{"formula": "ordered AlTe₀.₂₅Se₀.₂₅S₀.₅", "sg": "P3m1", "case": "at 6 GPa", "xc": "LAK", "mh* (harmonic average over directions) [m_0]": 0.297}
{"formula": "AlGa₂N₃ (aluminum gallium nitride)", "sg": "Imm2", "case": "+1.5% biaxial strain in the (001) plane", "xc": "PET-OMat-S (machine-learned potential)", "remark": "without LO-TO splitting", "highest phonon wavenumber at q = 0 (without LO–TO splitting) [cm-1]": 669}
{"formula": "ScGe2TaO6", "sg": "Fm-3m", "xc": "DFT-PBEsol", "remark": "doubtful", "mh* (harmonic average over directions) [m_0]": 1.543}
{"formula": "rock-salt BaSe", "sg": "Fm-3m", "case": "at 1 GPa", "xc": "DFT-r2SCAN", "computed band gap Eg [eV]": 2.29, "measured": "BaSe (Fm-3m) at ambient pressure: band gap = 3.6 eV"}
{"formula": "MgZn4O5", "sg": "R3m", "xc": "rSCAN", "computed Eg (direct) [eV]": 1.387, "measured": "Zn0.8Mg0.2O (alloy, Fm-3m): smallest direct gap = 4.73 eV (film, abstract says band gap)"}
{"formula": "orthorhombic perovskite potassium niobate", "case": "started as Amm2", "xc": "DFT-PBEsol", "ΔHf [eV per atom]": -2.62, "measured": "formation enthalpy = -1336 kJ/mol (orthorhombic perovskite, powder, 298 K, oxide melt solution calorimetry with thermochemical cycle)"}
{"formula": "ordered Sc₀.₈In₀.₂N", "sg": "C2/m", "case": "-1% biaxial strain in the (001) plane", "xc": "DFT-PBEsol", "electron effective mass [m_0]": 0.39}
{"formula": "RuTiCN", "sg": "Cm", "xc": "PET-MAD-S 1.6 (machine-learned potential)", "G_VRH [GPa]": 105.5, "Hill-averaged Young's modulus [GPa]": 273.3, "Poisson's ratio (Voigt–Reuss–Hill average)": 0.296, "longitudinal sound velocity vl (polycrystalline) [km/s]": 7.081, "transverse sound velocity vt of the polycrystalline aggregate [km/s]": 3.815, "ΘD (elastic) [K]": 588.1}
{"formula": "ordered CdS₀.₅Se₀.₅", "sg": "P3m1", "xc": "PET-OMAD-S (machine-learned potential)", "ΔHf [eV per atom]": -0.59}
{"formula": "TaVMoSi₆ (tantalum vanadium molybdenum silicide)", "sg": "P2", "case": "-1.2% biaxial strain in the (001) plane", "xc": "PET-OMat-S (machine-learned potential)", "volume per atom [Å3/atom]": 13.5}
{"formula": "HfTiZr2O8", "sg": "I-42m", "xc": "DFT-PBE", "remark": "without LO-TO splitting", "highest phonon wavenumber at q = 0 (without LO–TO splitting) [cm-1]": 724}
{"formula": "fcc gold", "xc": "EAM (force field)", "G_VRH [GPa]": 27.54, "Hill-averaged Young's modulus [GPa]": 78.33, "elastic stiffness c11 [GPa]": 186.6, "elastic stiffness c12 [GPa]": 157.5, "elastic stiffness c44 [GPa]": 42.22, "measured": "shear modulus = 28.2 GPa (polycrystal), Young's modulus = 79 GPa (annealed), C11 = 196 GPa (single crystal), C12 = 163.8 GPa (fcc, single crystal, 298 K), C44 = 42 GPa (cubic, single crystal, 296.5 K)"}
{"formula": "Cs₂PbSnI₆ (cesium lead tin iodide)", "sg": "P4/m", "xc": "mBJ", "mh* (harmonic average over directions) [m_0]": 0.159}
{"formula": "wurtzite Si₀.₅Ge₀.₅", "xc": "DFT-PBE", "bulk modulus B0 [GPa]": 75}
{"formula": "Co-Pd-Ni compound CoPdNi₂", "sg": "I4/mmm", "xc": "SevenNet-0 (machine-learned potential)", "wavenumber of the lowest-lying optical phonon at the Brillouin zone centre (negative if imaginary) [cm-1]": 141.3}
{"formula": "Pd-Cu-Sn compound Pd₂CuSn", "sg": "P6̄m2", "xc": "PW91", "DOS within ~0.2 eV of EF [states/eV per atom]": 0.403, "mean Fermi speed [10⁵ m/s]": 6.329}